First-principles data

r²SCAN run on YAu₃Ga₂ (space group C2/m, no. 12), (010)-oriented surface finished: surface energy = 1.08 J/m²
the RPA on the spins' coupling (on r²SCAN+U's orbitals) run on Mg₂VCl₆ (space group C2/m, no. 12) finished: E_AFM − E_FM (RPA) = -12 meV per magnetic atom
r²SCAN+U run on ZnCrF₅ (space group C2/c, no. 15), (102̄)-oriented surface finished: ionisation energy = 7.02 eV
r²SCAN run on Ti₅CuSb₂ (space group I4/mcm, no. 140) finished: shear modulus G = 62 GPa, E = 158 GPa
r²SCAN+rVV10 run on Sb₁₀Se₃ (space group R3̄m, no. 166) finished: shear modulus G = 24 GPa, E = 60 GPa
GGA-PBEsol run on Ti₅In₄Al (space group P4/mmm, no. 123), (103)-oriented surface finished: surface energy = 1.59 J/m²
r²SCAN+U+rVV10 run on Cu₆Mn₉O₂₀ (space group Cm, no. 8) (remark: the magnetic order is undecided) finished: magnetic moment = 0.83 Bohr magnetons per atom
r²SCAN run on YMnAl (space group Imma, no. 74) finished: theoretical density = 4.69 g/cc, ΔE vs. competing phases = -14 meV atom⁻¹, cohesive energy = 4.03 eV/atom, electronic density of states at the Fermi level N(E_F) = 0.79 per eV per atom
r²SCAN run on ScMgIn (space group P-62m), (21-30) surface finished: surface energy = 1.19 J/m²
r²SCAN run on Ba₃Sb₂O (space group Pbam, no. 55) finished: shear modulus G = 20 GPa, E = 51 GPa
spin-polarised G0W0@HSE06 run on BaMn₂O₄ (space group P2₁/m, no. 11) finished: E(lowest unoccupied d) − E_CBM (G₀W₀/HSE06) = 0.00 eV
r²SCAN run on InVO₄ (space group P1̄, no. 2) finished: V/N = 11.3 Å^3/atom [experiment: InVO4 (Cmcm): volume 13.53 Å³/atom (diffraction)]
r²SCAN run on MnRu3 (space group P63/mmc), (10-13) surface finished: E_vac − E_F = 4.39 eV
r²SCAN run on NbNi3 (space group Pmmn) finished: theoretical density = 9.28 g/cc, ΔE vs. competing phases = -79 meV atom⁻¹, cohesive energy = 5.38 eV/atom, electronic density of states at the Fermi level N(E_F) = 0.63 per eV per atom
r²SCAN run on CoIr (space group P6̄m2, no. 187) finished: magnetic moment = 1.30 Bohr magnetons per atom
G0W0@HSE06 run on chalcopyrite AgGaSe₂, start: HSE06 finished: min. E_g^dir (G0W0, HSE06 start) = 1.77 eV, excess of the smallest direct quasiparticle bandgap over the fundamental one in one-shot GW from HSE06 = 0.00 eV [experiment: band gap 1.83 eV (chalcopyrite, 300 K)]
r²SCAN+U run on VB₂O₄ (space group C2/c, no. 15) finished: magnetic moment = 0.00 Bohr magnetons per atom
r²SCAN+DMFT at 600 K with a fixed double counting, paramagnetic run on Fe₄AlGe (space group C2/m, no. 12) finished: DMFT gap in the paramagnetic phase = 0.0 eV, largest equal-time local moment ⟨m_z²⟩^(1/2) from dynamical mean-field theory (DMFT) = 2.26 Bohr magnetons, largest PM-state long-lived site magnetic moment along one axis calculated with DMFT = 1.70 Bohr magnetons
r²SCAN run on orthorhombic MnNiGe (space group Pnma, no. 62) finished: V/N = 13.2 Å^3/atom
r²SCAN run on cubic quadruple perovskite NdMn₇O₁₂ finished: V/N = 10.3 Å^3/atom
PBEsol+DMFT at 600 K with a fixed double counting run on MnAlB (space group C2/m, no. 12) finished: magnetic-ion contribution to the states at the poorer edge of the DMFT gap (0 if there is no gap or a wide band sets it) = 0.00 %, DMFT average long-lived local moment per Mn atom = 0.23 Bohr magnetons
r²SCAN run on CuGaSnSe4 (space group I-4) finished: compression modulus = 39 GPa
r²SCAN run on Ca2AuN (space group Cmcm), (010) surface finished: surface energy = 0.64 J/m²
r²SCAN run on FeAl (space group P4/mmm, no. 123), (210)-oriented surface finished: E_vac − E_F = 4.30 eV